{"formula": "gallium monophosphide", "case": "+2.4% (001) biaxial strain", "xc": "GGA-PBEsol", "cell volume per atom [Å3/atom]": 21, "observed": "unstrained GaP (F-43m): volume = 20.24 Å³/atom (diffraction)"}
{"formula": "Ti2AlC MAX phase", "sg": "P63/mmc, #194", "case": "-1.5% (0001) biaxial strain", "xc": "CHGNet 0.3.0 (machine-learned potential)", "cell volume per atom [Å3/atom]": 14}
{"formula": "rock-salt hafnium(III) nitride", "xc": "rev-vdW-DF2", "cell volume per atom [Å3/atom]": 12, "observed": "volume = 11.53 Å³/atom (diffraction)"}
{"formula": "Nb2MoN3", "sg": "P-6m2", "xc": "r²SCAN", "cell volume per atom [Å3/atom]": 11}